Simulation summary

Calculations on RbPbSbCl6 [P312] with PBEsol yield an elastic Debye temperature of 111.0 K.
Calculations on Cu2CaGeS2Te2 [Fmm2] with SevenNet-l3i5 (machine-learned potential) yield a shear modulus (Hill average) of 15.55 GPa, a Young's modulus (Hill average) of 41.81 GPa, a Poisson's ratio (Hill average) of 0.344, a longitudinal speed of sound in a polycrystal of 3.753 km/s, a transverse speed of sound in a polycrystal of 1.830 km/s and an elastic Debye temperature of 209.4 K.
Calculations on Ba5Ca3Cd2 intermetallic [P1] with MACE-MPA-0 (machine-learned potential) yield a bulk modulus of 13 GPa.
With r2SCAN, we obtain for Al5As2Sb3 [I-4m2] a hole mass (harmonic mean over directions) of 0.222 m_e.
Calculations on Be2SeS [Cmmm] with PBEsol yield a longitudinal speed of sound in a polycrystal of 6.383 km/s, a transverse speed of sound in a polycrystal of 3.513 km/s and an elastic Debye temperature of 460.6 K.
Calculations on NbV3Pd8 [C2/m] with PBEsol yield a lowest optical phonon at the zone centre (negative if imaginary) of 104.3 cm⁻¹.
Calculations on Mg2CdHg4S7 [R3m] (+0.5% biaxial strain in the (0001) plane) with HSE06 yield a volume of 25.1 Å³ per atom.
With HISS, we obtain for the cobalt nickel silicide CoNi3Si8 [Pm-3m] a calculated band gap of 0.00 eV.
With MS-B86bl, we obtain for wurtzite GaP [P63mc] (+1.5% biaxial strain in the (11-20) plane) a volume of 21.2 Å³ per atom. In the lab, unstrained GaP (F-43m) shows a volume of 20.24 Å³/atom (diffraction).
Calculations on Nb3CuAu2Zn6 [Cmmm] (-2.4% uniaxial strain along [010]) with r2SCAN (remark: doubtful) yield an energy relative to the unstrained cell of 2.039 meV/atom.
Calculations on Pb5C4Ge [I-4m2] (-0.5% biaxial strain in the (001) plane) with HSE06 yield a volume of 20.7 Å³ per atom.
With r2SCAN, we obtain for VMo2 intermetallic [I4/mmm] (remark: without LO-TO splitting) a highest zone-center phonon of 305 cm⁻¹.
Calculations on Pt2SeS [Fmmm] (-1.5% uniaxial strain along [100]) with HSE06 yield a calculated band gap of 1.34 eV.
Calculations on the potassium rubidium platinum hydride KRb3Pt2H4 [P-4m2] with HSE06 yield a calculated band gap of 2.76 eV.
Calculations on GaAl4As5 [I-4m2] with WC (remark: doubtful) yield an electron effective mass of 0.31 electron masses.
Calculations on Cs2Na2Mg4SbAs3 [I4mm] (-2.4% biaxial strain in the (001) plane) with B1WC yield a calculated smallest direct gap of 1.609 eV.